First-principles data

With GW (G₀W₀@r2SCAN), we obtain for Y5InN6 (P2/m, No. 10) (+1.6% biaxial strain parallel to (010)) a calculated energy gap of 1.27 eV. With GGA-PBEsol, we obtain for KBaSeI (P4/mmm, No. 123) (remark: doubtful) a hole eff. mass (directional harmonic avg.) of 0.515 m₀. Calculations on Rb4HCl3 (Cmmm) with r²SCAN yield a unit-cell parameter a of 9.214 angstrom, a b of 13.01 angstrom, a unit-cell edge length c of 4.601 angstrom, a density of 2.704 g/cc, an avg. NN distance r_NN of 3.213 angstrom and an average distance from Cl to its 6 nearest neighbors of 3.282 angstrom. With r²SCAN, we obtain for cobalt distannide (Fm-3m, No. 225) an average volume per atom of 19.3 Å³/atom. Measurements on CoSn2 (I4/mcm) find a volume of 18.42 Å³/atom (diffraction). Calculations on TiMoCu (P4/nmm) (+1.5% biaxial strain in the (100) plane) with r²SCAN yield a unit-cell edge length c of 8.961 angstrom, a density of 7.787 g/cc, an avg. NN distance r_NN of 2.638 angstrom, a d_min(Ti–first shell) of 2.651 angstrom, a largest Ti–ligand distance in the first coordination shell of 2.755 angstrom and a strain perpendicular to the (100) plane of -1.135 %. Calculations on AuC2N3 (Cmcm, No. 63) (+2.4% biaxial strain parallel to (001)) with rVV10 yield an E(ε) − E(0) of 1.731 meV/atom and an average in-plane stress (σ_xx + σ_yy)/2 (tensile > 0) of 0.751 GPa. Calculations on base-centered orthorhombic (BCO) NiTi (-1.5% biaxial strain parallel to (001)) with r²SCAN yield an electronic DOS in a window of about ±0.2 eV centered on the Fermi energy of 0.495 states/eV per atom, a mean Fermi speed of 2.531 10⁵ m/s, an E(ε) − E(0) of 3.572 meV/atom and an average in-plane stress (σ_xx + σ_yy)/2 (tensile > 0) of -3.113 GPa. Calculations on MgLa2Ga3 (P4/mmm, No. 123) with GGA-PBEsol yield a compression modulus of 57 GPa. Calculations on Ca5NbO6 (C2/m) (+2.4% uniaxial strain along [100], other dimensions held) with GGA-PBEsol yield an electronic DOS in a window of about ±0.4 eV centered on the Fermi energy of 0.484 states/eV per atom, an E(ε) − E(0) of 5.302 meV/atom and a longitudinal stress in uniaxial tension (+) or compression (−) of 5.407 GPa. Calculations on Au2BrI (P-421m, No. 113) (uniaxial strain ∥ [110]: +0.5%) with r2SCAN+D3(BJ) yield an E(ε) − E(0) of 0.041 meV/atom and a longitudinal stress in uniaxial tension (+) or compression (−) of 0.087 GPa. With r2SCAN+D3(BJ)-ATM, we obtain for yttrium indium oxide (Cm, No. 8) a ⟨ε_∞⟩ of 4.321 and a direction-averaged n(0) of 2.079. With SevenNet-l3i5 (machine-learned potential), we obtain for TiWCrC3 (P3m1) an average volume per atom of 9.8 Å³/atom. Calculations on Bi2O2ClI (P4mm, No. 99) with WC (remark: doubtful) yield a hole eff. mass (directional harmonic avg.) of 0.661 m₀. Calculations on GaTaO4 (Cmmm) with HSE yield a calculated smallest direct gap of 3.643 eV. With N12, we obtain for AuCd2AlSe4 (I-42m, No. 121) an average volume per atom of 26.1 Å³/atom. Calculations on RbAsCl4 (C2, No. 5) with GGA-PBEsol yield a static k value of 8.8.